How well do first-principles methods describe 10H-ZnS (P63mc)?

Lattice constant c
- lab: 31.2 Å (wurtzite 10H)
- calculated, r²SCAN: 31.12 Å
- calculated, PBEsol: 30.95 Å
- calculated, PBE: 31.45 Å
- calculated, HSE06: 31.34 Å

Volume
- lab: 19.76 Å³/atom (10-layer polytype, diffraction)
- calculated, PET-OMAD-S (machine-learned potential): 19.22 Å³/atom
- calculated, r2SCAN+D3(BJ)-ATM: 19.35 Å³/atom
- calculated, SevenNet-l3i5 (machine-learned potential): 20.24 Å³/atom
- calculated, r²SCAN: 19.57 Å³/atom
- calculated, SevenNet-0 (machine-learned potential): 20.25 Å³/atom
- calculated, PBEsol: 19.21 Å³/atom
- calculated, PET-MAD-S 1.6+D3(BJ) (machine-learned potential): 19.27 Å³/atom
- calculated, MACE-MPA-0 (machine-learned potential): 20.22 Å³/atom
- calculated, PET-MAD-S 1.6 (machine-learned potential): 19.59 Å³/atom
- calculated, LDA: 18.71 Å³/atom
- calculated, PET-OMat-S (machine-learned potential): 20.21 Å³/atom
- calculated, Stillinger-Weber (force field): 19.75 Å³/atom
- calculated, HSE06: 19.96 Å³/atom
- calculated, PBE: 20.17 Å³/atom

Lattice constant a
- lab: 3.824 Å (wurtzite 10H)
- calculated, PBE: 3.848 Å
- calculated, PBEsol: 3.789 Å
- calculated, r²SCAN: 3.809 Å
- calculated, HSE06: 3.836 Å